compound & symmetry & case & method & remark & result & experimental value \\
\hline
trigonal intermetallic TiCuAl$_3$ & P3m1 & - & PBEsol & - & bulk modulus 101 GPa & - \\
Ta2AsP & Imm2 & (100) surface, 8.4 Å film & PET-MAD-S 1.6 (machine-learned potential) & - & surface energy 2.6 J/m2 & - \\
InGa5Te5Se & Cm & sheet, 1 layer & LDA & doubtful & ionization potential 5.4 eV & - \\
rhombohedral chromium niobium carbide (CrNbC$_2$) & R-3m & neutral carbon monovacancy (V$_{\mathrm{C}}$), 28-atom cell, from the pure elements & PBE & - & formation energy -0.6 eV & - \\
monoclinic HfZrO$_2$STe & P2$_1$ & - & MACE-MPA-0 (machine-learned potential) & - & volume 17 Å³/atom & - \\
trigonal titanium niobium molybdenum nitride (Ti$_2$NbMoN$_4$) & P-3m1 & neutral nitrogen monovacancy (V$_{\mathrm{N}}$) (next to 3 Nb and 3 Ti), 32-atom cell, from the pure elements & r²SCAN & - & formation energy 3.3 eV & - \\
Ga2O3 & - & (0001) film, about 9 Å thick & PBEsol & - & ionization potential 6.9 eV & - \\
hexagonal boron monoarsenide & P-6m2 & 2D sheet, 1 layer & LDA & - & formation energy 0.5 eV/atom & - \\
monoclinic intermetallic FeCo$_4$ & C2/m & (100) slab, 3.6 Å film & PBEsol & - & density of states within about 0.2 eV of the Fermi level 1.132 states/eV per atom; spin polarisation near the Fermi level -66.84 %; largest spin moment on one atom 2.669 μB & - \\
BeBr2 & Ibam & neutral Br interstitial, 30-atom cell, Be-rich & MACE-MPA-0+D3(BJ) (machine-learned potential) & - & formation energy 2.9 eV & - \\
rhombohedral NaNCO & R3m & (11-20) slab, 5.2 Å film & PBEsol & doubtful: it includes the strain energy of another functional's geometry & surface energy 0.2 J/m2 & - \\
hexagonal molybdenum monophosphide & - & (11-20) slab, 4.9 Å film & optB86b-vdW & doubtful: it includes the strain energy of another functional's geometry & surface energy 2.5 J/m2 & - \\
monoclinic intermetallic W$_5$Re$_2$ & C2/m & (110) slab, 4.3 Å film & PBEsol & - & work function 4.7 eV & - \\
monoclinic zirconium titanium oxide (ZrTi$_3$O$_8$) & C2/m & - & MACE-MPA-0 (machine-learned potential) & - & volume 11 Å³/atom & - \\
hexagonal trilithium bismuthide & P6$_3$/mmc & (0001) slab, 8.5 Å film & PET-OMat-S (machine-learned potential) & - & surface energy 0.3 J/m2 & - \\
PdNiGe & P4/nmm & (001) surface, 18.6 Å film & SevenNet-l3i5 (machine-learned potential) & - & surface energy 1.2 J/m2 & - \\
AuCu3-type lanthanum tristannide & - & (111) slab, 5.5 Å film & SevenNet-l3i5 (machine-learned potential) & - & surface energy 0.3 J/m2 & - \\
monoclinic Sn$_3$CSi$_8$ & Cm & - & PBE & - & hole mass (harmonic mean over directions) 0.268 m_e & - \\
orthorhombic cadmium zinc fluoride (CdZnF$_4$) & Cmmm & (100) slab, 13.9 Å film & r²SCAN & doubtful: it includes the strain energy of another functional's geometry & surface energy 0.6 J/m2 & - \\
GeSiO4 & P21/c & (001) surface, 4.7 Å film & PBEsol & - & surface energy 1.1 J/m2 & - \\
Zr3TiN2 & Amm2 & (010) surface, 11.5 Å film & PBE & - & work function 3.4 eV & - \\
Zr2Si3Ge & Pm & - & PBE & doubtful: it includes the strain energy of another functional's geometry & energy of mixing from ZrGe2 and ZrSi2 in the Cmcm structure 5.264 meV/atom & - \\
hexagonal tantalum niobium nitride (TaNb$_4$N$_5$) & P-6m2 & neutral nitrogen monovacancy (V$_{\mathrm{N}}$) (site 3 of 3), 40-atom cell, from the pure elements & PET-OMat-S (machine-learned potential) & - & formation energy 3.6 eV & - \\
Mo2WS6 & Cm & - & PBE+D3(BJ) & doubtful & static dielectric constant 13 & - \\
tetragonal magnesium zinc oxide (MgZnO$_2$) & P4/mmm & (110) slab, 8.6 Å film & PBE0@PBE & - & calculated smallest direct gap 4.743 eV & MgZnO2 (alloy, P63mc): band gap 4.5 eV (film) \\
monoclinic Na$_2$Cu$_2$TeO$_6$ & C2/m & - & PBE & - & calculated widest gap near the Fermi level 0.836 eV; calculated gap between filled and empty levels 0.836 eV & - \\
rhombohedral Pb$_5$S$_4$Se & R-3m & - & MACE-MPA-0 (machine-learned potential) & - & elastic constant C44 35.25 GPa; Poisson's ratio (Hill average) 0.286; longitudinal speed of sound in a polycrystal 3.297 km/s; transverse speed of sound in a polycrystal 1.805 km/s; elastic Debye temperature 197.7 K & - \\
Ga$_3$Te$_2$Se & - & antimony replacing tellurium (Sb$_{\mathrm{Te}}$) (site 4 of 4) in a sheet, 1 in 12 & HSE06 & - & calculated widest gap near the Fermi level 1.883 eV; calculated gap between filled and empty levels 0.419 eV; largest spin moment on one atom 0.196 μB & - \\
tetragonal hafnium titanium carbide (HfTiC$_2$) & P4/mmm & tungsten replacing titanium (W$_{\mathrm{Ti}}$), 1 in 8 & AM05 & doubtful: it includes the strain energy of another functional's geometry & substitution energy 1.1 eV & - \\
orthorhombic tantalum(V) oxide & Cmmm & nitrogen replacing oxygen (N$_{\mathrm{O}}$) (site 1 of 3), 1 in 20 & PBEsol & - & net spin moment of the cell 1 μB; largest spin moment on one atom 0.496 μB & - \\
hexagonal chromium disilicide & P6$_4$22 & (0001) slab, 12.6 Å film & PBEsol & doubtful & work function 4.3 eV & CrSi2 (P6222): work function 3.9 eV (approximate mid-value of reported values) \\
monoclinic zinc hafnium tin oxide (Zn$_2$HfSnO$_6$) & P2$_1$/c & (010) slab, 10.7 Å film & LDA & doubtful: it includes the strain energy of another functional's geometry & surface energy 1.6 J/m2 & - \\